Computed values

Within hybrid DFT (HSE06), YGaO2Se (space group P4mm) (remark: doubtful) is found to have a hole mass (harmonic mean over directions) of 0.731 m_e.

Within DFT (r2SCAN), CdPbGeO₄ (space group #26) (on the lattice of CdSnGeO4) (remark: doubtful: the gap is so narrow that the bands may be crossed or inverted) is found to have a calculated smallest direct gap of 0.180 eV.

Within MACE-MPA-0+D3(BJ) (machine-learned potential), orthorhombic Sb2Se3 (space group Pnma) (-2% uniaxial strain along [001]) (remark: without LO-TO splitting) is found to have a top optical phonon of 201 cm⁻¹. As measured, Sb2Se3 (Pnma) has a highest zone-centre phonon of 213 cm⁻¹ (at 300 K, by Raman spectroscopy, on a single crystal).

Within DFT (r2SCAN), BaCu₂Ga (space group #166) is found to have a volume of 22.5 Å³ per atom.

Within DFT (LDA), NaAlAsH (space group #186) is found to have a volume of 17.8 Å³ per atom.

Within r2SCAN+rVV10, Ti₂NiSi₂ (space group #127) is found to have a volume of 13.7 Å³ per atom.

Within vdW-DF2, NiCu2 (space group P-3m1) is found to have a lowest optical phonon at the zone centre (negative if imaginary) of 77.29 cm⁻¹.

Within rev-vdW-DF2, La₂Cu (space group #58) (remark: doubtful: it includes the strain energy of another functional's geometry) is found to have an energy of formation of 0.09 eV per atom.

MnCo₂In (space group #225) was studied in hybrid DFT (HSE06), where its calculated band gap equals 0.00 eV.

Sr₂BaPbS₄ (space group #10) was studied in DFT (r2SCAN), where its volume equals 28.8 Å³ per atom.

AlNbO₄ (space group #30) was studied in SevenNet-l3i5 (machine-learned potential), where its lowest optical phonon at the zone centre (negative if imaginary) equals 120.3 cm⁻¹.

TiTaZrAl₅ (space group #123) was studied in DFT-PBEsol, where its density of states within about 0.2 eV of the Fermi level equals 0.390 states/eV per atom, its shear modulus (Hill average) equals 81.79 GPa, its Young's modulus (Hill average) equals 200.3 GPa, its elastic constant C11 equals 193.2 GPa, its elastic constant C12 equals 111.5 GPa and its elastic constant C13 equals 63.88 GPa.